Crystal & Symmetry & Method & Result & expt. \\
\hline
B6O & R-3m & BEEF-vdW & lattice parameter a 5.397 Å; c-axis length 12.318 Å & a = 5.374, c = 12.331 Å (diffraction) \\
diopside (CaMgO6Si2) & - & DFT (PBE) & lattice parameter a 9.888 Å; lattice constant b 9.025 Å; c-axis length 5.329 Å; ∠(a, c) 106.43 deg & a = 9.747, b = 8.932, c = 5.249 Å (powder XRD, on the paper's own axes) \\
rock-salt SeYb & - & revPBE+D3 & lattice parameter a 5.730 Å & a = 5.93 Å \\
olivine-type LiMgO4P & - & revPBE & lattice parameter a 10.365 Å; lattice constant b 6.039 Å; c-axis length 4.784 Å & a = 10.147, b = 5.909, c = 4.692 Å (diffraction, on the paper's own axes) \\
ThOS & P4/nmm & hybrid DFT (HSE06) & lattice parameter a 3.960 Å; c-axis length 6.749 Å & a = 3.963, c = 6.746 Å (PbFCl type) \\
As2Cd4I3 & Pa-3 & RPBE & lattice parameter a 13.576 Å & a = 12.993 Å (diffraction) \\
rock-salt FNa & - & optB86b-vdW & lattice parameter a 4.650 Å & a = 4.623 Å (rocksalt) \\
TbVO4 & I41/amd & hybrid DFT (HSE06) & lattice parameter a 7.161 Å; c-axis length 6.276 Å & a = 7.15, c = 6.31 Å (diffraction) \\
cubic Fe3O4 & - & hybrid DFT (HSE06) & lattice parameter a 8.414 Å & a = 8.39 Å \\
chalcopyrite AgGaS2 & - & DFT (r2SCAN) & lattice parameter a 5.758 Å; c-axis length 10.384 Å & a = 5.755, c = 10.28 Å (chalcopyrite, 298 K) \\
GdRh2Si2 & I4/mmm & DFT (PBE) & lattice parameter a 4.071 Å; c-axis length 10.061 Å & a = 4.042, c = 9.986 Å (ThCr2Si2-type tetragonal, powder X-ray diffraction) \\
CdTe & - & revPBE+D3 & lattice parameter a 6.488 Å & a = 6.482 Å (zinc blende) \\
In4Se3 & Pnnm & DFT (r2SCAN) & lattice parameter a 12.475 Å; lattice constant b 15.627 Å; c-axis length 4.109 Å & a = 15.29, b = 12.307, c = 4.081 Å (orthorhombic layered, powder XRD, on the paper's own axes) \\
B21W5 & P63/m & r2SCAN+rVV10 & lattice parameter a 8.960 Å; c-axis length 6.336 Å & - \\
zinc-blende CdSe & F-43m & BLYP & lattice parameter a 6.318 Å & a = 6.05 Å (β (cubic)) \\
KTA (AsKO5Ti) & - & r2SCANh & lattice parameter a 13.107 Å; lattice constant b 6.568 Å; c-axis length 10.753 Å & a = 13.13, b = 6.581, c = 10.781 Å (diffraction, on the paper's own axes) \\